DFT results

cubic Ni2 Ti1 Zr1 (space group Fm-3m, cubic), on the lattice of TiNi2Al | RPBE | net magnetic moment μ 0.00 μB/atom
tetragonal Cd3 V1 (space group I4/mmm, tetragonal), on the lattice of VAl3 | DFT (LDA) | net magnetic moment μ 0.30 μB/atom
tetragonal Ag1 Co1 Cu1 Mo1 (space group I-4m2, tetragonal), on the lattice of MoCoNiCu | DFT-PBEsol | net magnetic moment μ 0.00 μB/atom
cubic Ni1 Sb1 Sc1 (space group F-43m, cubic), on the lattice of LuNiSb | DFT-PBEsol | net magnetic moment μ 0.00 μB/atom
cubic Bi1 Fe1 Nb1 (space group F-43m, cubic), on the lattice of NbFeSb | DFT-PBEsol | net magnetic moment μ 0.00 μB/atom
Hf3VN4 (space group P4/mmm) | DFT-r2SCAN | net magnetic moment μ 0.28 μB/atom
cubic Fe2 In1 V1 (space group Fm-3m, cubic), on the lattice of VFe2Al | DFT-r2SCAN | net magnetic moment μ 0.00 μB/atom
cubic In3 N4 Ti1 (space group Pm-3m, cubic) | DFT-PBE | net magnetic moment μ 0.11 μB/atom
VZrTiN3 (space group I4mm), on the lattice of HfZrTiN3 | DFT (LDA) | net magnetic moment μ 0.01 μB/atom
tetragonal Al1 Co1 Cu2 (space group P4mm, tetragonal) | DFT-PBEsol | net magnetic moment μ 0.05 μB/atom
trigonal Ir1 Ni1 (space group P-3m1, trigonal) | DFT-r2SCAN (remark: doubtful) | net magnetic moment μ 0.44 μB/atom
cubic Lu1 Ni2 Sn1 (space group Fm-3m, cubic), on the lattice of LiNi2Sn | WC | net magnetic moment μ 0.00 μB/atom
tetragonal Al1 Co2 Nb1 (space group P4/mmm, tetragonal), on the lattice of NbRu2Al | DFT-PBE | net magnetic moment μ 0.53 μB/atom [measured: unstrained Al1 Co2 Nb1 (Fm-3m): saturation moment per atom = 0.3375 μB]
tetragonal Al1 Co1 (space group P4/mmm, tetragonal), on the lattice of TaAl | DFT-PBEsol | net magnetic moment μ 0.45 μB/atom
cubic Mo1 Si1 V1 (space group F-43m, cubic) | DFT-PBEsol | net magnetic moment μ 0.35 μB/atom
rhombohedral Na1 O2 Ti1 (space group R-3m, rhombohedral), on the lattice of NaScO2 | DFT-PBEsol | net magnetic moment μ 0.25 μB/atom